| Compound | Space group | System | measured | Method | Result |
|---|---|---|---|---|---|
| SnGe3Si8 | P3m1 | - | - | PBEsol | a 3.928 Å; cell parameter along the c axis 19.54 Å |
| trigonal ordered Hf$_{1.5}$Ti$_{0.5}$SiC$_{3}$ | P31m | Al at the Si position, 1 in 6 | - | LDA | a 6.172 Å; cell parameter along the c axis 4.611 Å; ⟨d⟩ from the doped site to its 4 NNs 2.147 Å; relative change in volume per atom -0.421 % |
| 2H-AgInO2 | P63/mmc | Pb substituting for In, 1 in 8 | - | PBE | a 3.367 Å; cell parameter along the c axis 12.79 Å; ⟨d⟩ from the doped site to its 6 NNs 2.294 Å; relative change in volume per atom 2.156 % |
| tetragonal Lu$_{2}$NbVO$_{8}$ | I-4 | - | - | PBEsol | a 5.047 Å |
| monoclinic ordered Mg$_{0.75}$Zn$_{0.25}$O | Cm | under -1.5% of biaxial strain in the (11-20) plane | - | PBEsol | a 5.602 Å; cell parameter along the b axis 3.332 Å; cell parameter along the c axis 10.03 Å |
| SrCdGeTe$_{4}$ | - | slab cut parallel to the (100) plane, about 13 Å thick (on the ordered crystal's own axes) | - | PBE | a 6.987 Å; cell parameter along the b axis 8.396 Å; average nearest-neighbor distance 2.783 Å; out-of-plane distance between the outermost atoms 11.55 Å |
| half-Heusler TiNiSi | - | - | - | PBEsol | a 5.515 Å |
| rhombohedral AlGaO$_{3}$ | R32 | - | - | PBEsol | a 4.894 Å; cell parameter along the c axis 13.23 Å |
| nitratine (nitrate of soda) | - | - | a = 5.07, c = 16.829 Å (soda niter (calcite type), 298 K, X-ray diffraction) | r²SCAN | a 5.075 Å; cell parameter along the c axis 16.38 Å |
| orthorhombic In$_{2}$NP | Pmc2$_{1}$ | - | - | PBE | a 3.881 Å; cell parameter along the b axis 6.743 Å; cell parameter along the c axis 6.345 Å; ρ$_{calc}$ 5.492 g/cm³; average nearest-neighbor distance 2.298 Å; average distance between In and its 2 nearest neighbours 2.229 Å |
| rhombohedral Zn$_{2}$Ti$_{3}$O$_{8}$ | R-3m | - | ZnTi1.5O4 (alloy, spinel, Fd-3m): density 4.52 g/cm³ (X-ray density) | r²SCAN | a 5.973 Å; cell parameter along the c axis 14.14 Å; ρ$_{calc}$ 4.589 g/cm³; average nearest-neighbor distance 1.950 Å; average distance between Zn and its 4 nearest neighbours 1.962 Å |
| monoclinic gold monoselenide | C2/m | - | a = 8.363 Å (powder X-ray diffraction, on the paper's own axes) | LDA | a 7.400 Å; cell parameter along the b axis 3.729 Å; cell parameter along the c axis 6.535 Å; ρ$_{calc}$ 10.88 g/cm³; average nearest-neighbor distance 2.475 Å; interaxial angle β in the conventional cell 110.9 ° |
| trigonal Mg$_{3}$O$_{2}$Se | P-3m1 | - | - | PBE | a 3.306 Å; cell parameter along the c axis 8.271 Å |
| rhombohedral RbO$_{3}$Cl | R3m | - | a = 6.092, c = 8.173 Å (KBrO3 type) | PBE | a 6.065 Å |
| orthorhombic ordered In$_{0.5}$Ga$_{0.5}$As | Amm2 | Hg at the Ga position (site 1 of 2), 1 in 8 | - | PBE | a 4.219 Å; cell parameter along the b axis 16.93 Å; cell parameter along the c axis 12.05 Å; ⟨d⟩ from the doped site to its 4 NNs 2.644 Å; relative change in volume per atom 1.257 % |
| pyrite-type platinum dibismuthide | - | Ag at the Pt position, 25% Ag | - | r²SCAN | a 6.833 Å; ⟨d⟩ from the doped site to its 6 NNs 2.905 Å; relative change in volume per atom 2.790 % |
| trigonal ordered Sn$_{0.2}$Si$_{0.8}$C | P3m1 | - | - | PBE | a 3.197 Å; cell parameter along the c axis 13.16 Å |
| 2H-lead diiodide | - | Sb at the Pb position, under -0.75% of biaxial strain in the (0001) plane, 1 in 9 | - | PBE+D3(BJ) | a 4.524 Å; cell parameter along the c axis 6.961 Å; ⟨d⟩ from the doped site to its 6 NNs 3.126 Å; relative change in volume per atom -0.941 % |
| HfTiSi4 | P2/c | - | - | PBEsol | a 6.029 Å; cell parameter along the b axis 4.888 Å; cell parameter along the c axis 6.032 Å; ρ$_{calc}$ 6.332 g/cm³; average nearest-neighbor distance 2.547 Å; interaxial angle β in the conventional cell 92.13 ° |
| orthorhombic ZrRuO$_{4}$ | Cmmm | - | - | PBE | a 6.672 Å; cell parameter along the b axis 6.721 Å; cell parameter along the c axis 3.212 Å |
| marcasite-type iron diselenide | Pnnm | I at the Se position, 1 in 16 | - | PBE | a 4.876 Å; cell parameter along the b axis 5.826 Å; cell parameter along the c axis 3.623 Å; ⟨d⟩ from the doped site to its 4 NNs 2.564 Å; relative change in volume per atom 2.946 % |
| monoclinic ordered NbAs$_{0.5}$P$_{0.5}$ | Pc | W at the Nb position (site 2 of 2), 1 in 16 | - | r²SCAN | a 4.798 Å; cell parameter along the b axis 4.797 Å; cell parameter along the c axis 6.262 Å; ⟨d⟩ from the doped site to its 6 NNs 2.554 Å; relative change in volume per atom -0.646 % |
| antimony(III) sulfide | - | free-standing 2D crystal | - | PBE | a 3.877 Å; cell parameter along the b axis 10.97 Å; average nearest-neighbor distance 2.522 Å; out-of-plane distance between the outermost atoms 4.996 Å; average distance between S and its 3 nearest neighbours 2.713 Å |
| stannite-type CZGS | - | - | a = 5.342, c = 10.513 Å (stannite, 300 K) | r²SCAN | a 5.281 Å; cell parameter along the c axis 10.62 Å |
| c-boron nitride | - | - | a = 3.615 Å (cubic (fcc)) | PBEsol | a 3.607 Å |
| hexagonal magnesium telluride | P6$_{3}$mc | - | MgTe (phase not stated): density 3.86 g/cm³ (hexagonal) | PBE | a 4.605 Å; cell parameter along the c axis 15.01 Å; ρ$_{calc}$ 3.660 g/cm³; average nearest-neighbor distance 2.817 Å; minimum atomic pair distance r$_{min}$ 2.815 Å |
| Pb5S2Se2Te | R-3m | - | - | PBEsol | a 4.305 Å; cell parameter along the c axis 52.71 Å; ρ$_{calc}$ 8.158 g/cm³; average nearest-neighbor distance 3.021 Å; minimum atomic pair distance r$_{min}$ 2.971 Å |
| Ba2ZrTiO6 | P4/mmm | - | - | LDA | a 5.710 Å; cell parameter along the c axis 4.073 Å; ρ$_{calc}$ 6.373 g/cm³; average nearest-neighbor distance 2.159 Å; average distance between Ba and its 12 nearest neighbours 2.864 Å |
| karrooite (magnesium dititanate) | - | - | a = 3.745, b = 9.749, c = 9.991 Å (powder XRD, on the paper's own axes), density 3.66 g/cm³ | PBE | a 3.755 Å; cell parameter along the b axis 9.814 Å; cell parameter along the c axis 10.12 Å; ρ$_{calc}$ 3.564 g/cm³; average nearest-neighbor distance 1.900 Å; minimum atomic pair distance r$_{min}$ 1.814 Å |
| rhombohedral PbCdSeTe | R3m | under +3% of biaxial strain in the (0001) plane (on the ordered crystal's own axes) | - | PBEsol | a 4.401 Å; cell parameter along the c axis 20.20 Å |
| tetragonal ordered HgS$_{0.75}$Te$_{0.25}$ | P-4m2 | Bi at the Hg position (next to 4 S), 6.25% Bi | - | PBEsol | a 4.337 Å; cell parameter along the c axis 12.02 Å; ⟨d⟩ from the doped site to its 4 NNs 2.717 Å; relative change in volume per atom 2.285 % |
| orthorhombic ordered Zr$_{0.75}$Hf$_{0.25}$Se$_{2}$ | Pmm2 | - | - | PBE+D3(BJ) | a 3.734 Å; cell parameter along the b axis 10.71 Å; cell parameter along the c axis 7.746 Å; ρ$_{calc}$ 5.813 g/cm³; average nearest-neighbor distance 2.596 Å; mean interlayer distance 7.746 Å |